{"compound": "α-N₄Si₃", "space_group": "#159", "system": "under biaxial strain of +4.5% in the (11-20) plane, other dimensions fixed", "method": "HSEsol", "calculated smallest direct gap [eV]": 5.664, "observed": "unstrained N4Si3 (P31c): optical gap = 5.6 eV (powder, diffuse reflectance edge)"}
{"compound": "GdNaSe₂", "space_group": "#166", "system": "under biaxial strain of -1.6% in the (0001) plane", "method": "HSE", "calculated band gap [eV]": 2.23}
{"compound": "LiMgNaS₂", "space_group": "#156", "method": "MS1", "electron effective mass [m_e]": 0.31}
{"compound": "stannite CdCu₂GeSe₄", "space_group": "#121", "system": "under biaxial strain of -1.2% in the (001) plane", "method": "PBE0+SOC", "calculated smallest direct gap [eV]": 1.516, "energy relative to the unstrained cell [meV/atom]": 1.569, "mean in-plane stress, positive in tension [GPa]": -0.906, "observed": "unstrained CdCu2GeSe4 (α, stannite type, I-42m): band gap = 1.29 eV"}
{"compound": "SrThBr6", "space_group": "C2/m", "method": "r²SCAN+D3(BJ)", "density [g/cm³]": 4.378, "mean distance to the nearest neighbour [Å]": 2.864, "lattice constant a [Å]": 7.355, "lattice constant b [Å]": 11.77, "lattice constant c [Å]": 7.287, "β of the conventional cell [°]": 106.0}
{"compound": "Ca₅Se₄Te", "space_group": "#87", "system": "under biaxial strain of -1% in the (001) plane", "method": "GGA-PBEsol", "remark": "without LO-TO splitting", "highest zone-center phonon [cm-1]": 232}
{"compound": "O₈PbSiSn₂", "space_group": "#35", "method": "GGA-PBEsol", "remark": "without LO-TO splitting", "highest zone-center phonon [cm-1]": 751}
{"compound": "Mo₂Nb₃Ru₂", "space_group": "#166", "method": "SG4", "density of states within about 0.2 eV of the Fermi level [states/eV per atom]": 0.949}
{"compound": "La₂Ni₂Sn", "space_group": "#71", "method": "BEEF-vdW", "volume [Å³/atom]": 22.9}
{"compound": "O₂Ru", "space_group": "#136", "system": "under biaxial strain of -0.75% in the (001) plane", "method": "GFN1-xTB (tight binding)", "volume [Å³/atom]": 10.5, "observed": "unstrained O2Ru (P42/mnm): volume = 10.46 Å³/atom (diffraction)"}
{"compound": "NbAu3", "space_group": "P4/mmm", "method": "GGA-PBEsol", "elastic Debye temperature [K]": 222.3}
{"compound": "F₂O₆P₂S", "space_group": "#147", "method": "DFT-LDA", "hole mass (harmonic mean over directions) [m_e]": 3.908}